* CdHg4Se2Te3 (100) (I-4m2, #119), 6.8 Å film: AM05 calculated direct gap Eg,dir 0.854 eV
* MgO2Zn (Pmmn, #59): HSE calculated direct gap Eg,dir 4.708 eV [lab value: MgO2Zn (alloy, P63mc): band gap = 4.5 eV (film)]
* Cd2Cs2Po2S (010) (C2/m, #12), 9.4 Å film: HISS calculated direct gap Eg,dir 2.405 eV
* GaInN3Y, (100)-cut slab, about 11 Å thick (on the ordered crystal's own axes), with Sb for the outermost N: r²SCAN calculated direct gap Eg,dir 0.996 eV
* Cd4S3Te (11-20) (R3m, #160), 4.2 Å film: HSE calculated direct gap Eg,dir 2.979 eV
* Ga2Mg2S2Se3 (P-3m1, #164): HSE06+D3 calculated direct gap Eg,dir 1.670 eV, reciprocal of the direction-averaged inverse hole effective mass 0.535 mₑ
* KCaSbI6 (P312), (11-20) surface, 15.7 Å film: HSEsol calculated direct gap Eg,dir 2.977 eV
* CaZrO3 (Cmcm), (010) surface, 5.2 Å film: HISS calculated direct gap Eg,dir 3.398 eV
* BiCl6Li2Rb (11-20) (R-3, #148), 13.1 Å film: HISS (remark: doubtful: the cells may differ in a second way, such as a distortion that only some of them made, so their differences needn't come from the stated change) calculated direct gap Eg,dir 4.800 eV
* Ca2O8SnTi2 (100) (C2/m, #12), 10.4 Å film: HSE calculated direct gap Eg,dir 4.190 eV
* BaCaTe4 (100) (P4/nbm, #125), 3.4 Å film: GW (G0W0@PBEsol) calculated direct gap Eg,dir 2.877 eV
* In2Ga3Sb5 (I-4m2), (100) surface, 8.9 Å film: HSE calculated direct gap Eg,dir 1.018 eV [lab value: bulk Ga0.6In0.4Sb (alloy, F-43m): band gap = 0.4 eV (polycrystal, 300 K, electrical and optical)]
* AlSbTe3 (P21/m, #11): HSE calculated direct gap Eg,dir 0.293 eV
* BaO3Sr2 (100) (Immm, #71), 5.5 Å film: HISS calculated direct gap Eg,dir 2.488 eV
* Al2As4Ga3P (Cm, #8): HSE calculated direct gap Eg,dir 2.041 eV
* AuBiSr (110) (F-43m, #216), 5.0 Å film: BEEF-vdW (remark: doubtful: the gap is so narrow that the bands may be crossed or inverted) calculated direct gap Eg,dir 0.059 eV
* Ge2PtS2Te2 (C2/m, #12), freestanding sheet, 1 layer: BEEF-vdW calculated direct gap Eg,dir 1.090 eV
* Cd5S2Te3 (100) (Imm2, #44), 4.4 Å film: HSE calculated direct gap Eg,dir 2.897 eV
* BaO6PtTe (11-20) (P312, #149), 10.5 Å film: HISS (remark: doubtful: the cells may differ in a second way, such as a distortion that only some of them made, so their differences needn't come from the stated change) calculated direct gap Eg,dir 3.321 eV
* Sb2SeTe2 (C2/m, #12), freestanding sheet, 1 layer: HSE06+D3 calculated direct gap Eg,dir 1.176 eV [lab value: bulk Sb2SeTe2 (R-3m): band gap = 0.34 eV (296 K, optical transmission)]
* Al2O3 (P63/mmc), (10-10) surface, 7.8 Å film: r²SCAN+D3(BJ) calculated direct gap Eg,dir 3.452 eV [lab value: bulk Al2O3 (α, R-3c): band gap = 8.8 eV (300 K)]
* K5AuCl4 (C2/m), (010) surface, 4.4 Å film: HSE calculated direct gap Eg,dir 4.042 eV
* Ba2Li3N4Nb (001) (C2/c, #15), 9.6 Å film: HSE calculated direct gap Eg,dir 2.350 eV
* scandium orthoniobate (ScNbO4) (C2/m, #12), (110)-oriented surface, 3.7 Å film: r²SCAN+rVV10 calculated direct gap Eg,dir 4.505 eV [lab value: bulk ScNbO4 (monoclinic wolframite-type, P2/c): band gap = 4.8 eV (powder, UV-vis diffuse reflectance)]